DFT results

1. Al7InN4P4 [Cm]: PET-OMat-S (machine-learned potential) bulk modulus K 114 GPa
2. 3C-CSi: GFN1-xTB (tight binding) bulk modulus K 205 GPa [measured: bulk modulus 221 GPa (zinc-blende (B3, 3C), powder, 300 K, in situ synchrotron XRD)]
3. Ge4HfSi4TiZr2 [No. 5]: PET-OMat-S (machine-learned potential) bulk modulus K 118 GPa
4. PbSn3Te4 [No. 221]: r²SCAN+rVV10 bulk modulus K 46 GPa
5. ordered Si0.5Ge0.125Sn0.375 [No. 3]: PBE bulk modulus K 58 GPa
6. TaMoS4 [Pmmn]: LDA bulk modulus K 67 GPa
7. Li4Al3GaC4 [P-43m]: PET-OMAD-S (machine-learned potential) bulk modulus K 132 GPa
8. Cu2ScY [No. 123]: PET-OMAD-S (machine-learned potential) bulk modulus K 81 GPa
9. ordered Si2.5Ge1.5C [No. 119]: MACE-MPA-0 (machine-learned potential) (remark: doubtful: it relaxed to a cell whose proportions differ from the given one's by over 8%) bulk modulus K 93 GPa
10. Mo2O9W [No. 65]: PBEsol bulk modulus K 176 GPa
11. RhIrO4 [Cmmm]: PBEsol bulk modulus K 281 GPa
12. Ge3N8SiSn2 [No. 166]: PET-OMAD-S (machine-learned potential) bulk modulus K 214 GPa
13. MoS5Se2TeW3 [No. 6]: GFN1-xTB (tight binding) (remark: doubtful: it relaxed to a cell whose proportions differ from the given one's by over 8%) bulk modulus K 65 GPa
14. BiSc2SbSe2Te4 [Pm]: SevenNet-0 (machine-learned potential) bulk modulus K 14 GPa
15. SnGe3Te4 [Pm-3m]: PET-MAD-S 1.6 (machine-learned potential) bulk modulus K 44 GPa [measured: SnGe3Te4 (alloy, R3m): bulk modulus 34 GPa (resonant ultrasound spectroscopy at room temperature)]
16. TiWSi4 [F222]: PET-OMat-S (machine-learned potential) bulk modulus K 179 GPa
17. AgAl2Cu [No. 160]: MACE-MPA-0 (machine-learned potential) bulk modulus K 92 GPa
18. CGe3Si16 [No. 1]: SevenNet-l3i5 (machine-learned potential) bulk modulus K 85 GPa
19. AuIn2Ni [No. 12]: PBEsol bulk modulus K 107 GPa
20. S6SeSn4Te [No. 160]: PET-OMAD-S+D3(BJ) (machine-learned potential) bulk modulus K 41 GPa
21. LaY [P-6m2]: PBEsol bulk modulus K 34 GPa
22. TiNiSi [F-43m]: MACE-MPA-0 (machine-learned potential) bulk modulus K 142 GPa
23. CdMg2O4Zn [No. 160]: PBE bulk modulus K 146 GPa
24. CHfNZr [No. 156]: PET-MAD-S 1.6 (machine-learned potential) bulk modulus K 222 GPa